Computed values

With DFT-HSE06, we obtain for I incorporated on the Se sublattice in HgCu2SiSe2Te2 (space group C2) (1 in 8) a computed widest gap in the density of states around EF of 0.696 eV and a computed energy gap between occupied and unoccupied states of 0.000 eV.

Calculations on tetragonal spinel GeCu2O4 with DFT-HSE06 yield a computed widest gap in the density of states around EF of 3.185 eV, a computed energy gap between occupied and unoccupied states of 3.185 eV and a largest atomic spin magnetic moment of 0.762 μB. As measured, GeCu2O4 (I41/amd) has an ordered moment of 0.89 μB (for Cu, 2 K, neutron powder diffraction).

With optB88-vdW, we obtain for Zn substituting for Hg in CdHgS2 (space group R3m) (1 in 7) a computed widest gap in the density of states around EF of 0.386 eV and a computed energy gap between occupied and unoccupied states of 0.386 eV.

With r2SCAN0, we obtain for a neutral Sc-on-Bi antisite (3-fold site) in Ba3Sc2Bi4 (space group C2/m) (27-atom cell) a computed widest gap in the density of states around EF of 1.632 eV, a computed energy gap between occupied and unoccupied states of 1.632 eV, a net spin magnetic moment per cell of 4 μB and a largest atomic spin magnetic moment of 0.818 μB.

With DFT-HSE06, we obtain for a sheet of Mo2NbSe6 a computed widest gap in the density of states around EF of 0.804 eV, a computed energy gap between occupied and unoccupied states of 0.634 eV and a largest atomic spin magnetic moment of 0.449 μB.

With GW (G0W0 from PBEsol), we obtain for a neutral Si-on-Ge antisite defect (site 5 of 5) in SiGe5N8 (space group Pm) (28-atom cell) a computed widest gap in the density of states around EF of 4.186 eV and a computed energy gap between occupied and unoccupied states of 4.186 eV.

With DFT-HSE06, we obtain for Cl incorporated on the Te sublattice (next to 3 In) in In2AgTe3I (space group Cm) (8.33% Cl) a computed widest gap in the density of states around EF of 0.703 eV and a computed energy gap between occupied and unoccupied states of 0.000 eV.

Calculations on Bi substituting for P (site 3 of 3) in In4P2AsSb (space group Pmm2) (1 in 8) with HISS yield a computed widest gap in the density of states around EF of 0.508 eV and a computed energy gap between occupied and unoccupied states of 0.508 eV.

With DFT-HSE06, we obtain for Cl incorporated on the Se sublattice (site 1 of 2) in Pb2SeTe (space group P4/mmm) (1 in 6) a computed widest gap in the density of states around EF of 0.502 eV and a computed energy gap between occupied and unoccupied states of 0.000 eV. In experiments on undoped PbSe0.5Te0.5 (alloy, Fm-3m), the band gap is 0.3 eV (300 K, optical gap).

With DFT-HSE06, we obtain for chalcopyrite MgSiP2 (space group I-42d) a computed widest gap in the density of states around EF of 2.032 eV and a computed energy gap between occupied and unoccupied states of 2.032 eV. When it is measured, the band gap is 2.03 eV (chalcopyrite).

Calculations on a neutral Sb vacancy (site 1 of 2) in Al8P5Sb3 (space group Amm2) (32-atom cell) with DFT-HSE06 yield a computed widest gap in the density of states around EF of 0.438 eV, a computed energy gap between occupied and unoccupied states of 0.438 eV, a net spin magnetic moment per cell of 1 μB and a largest atomic spin magnetic moment of 0.094 μB.

With r2SCAN+D3(BJ)-ATM, we obtain for O incorporated on the N sublattice in La4NS3Cl3 (space group P63mc) (1 in 4) a computed widest gap in the density of states around EF of 3.333 eV and a computed energy gap between occupied and unoccupied states of 0.000 eV.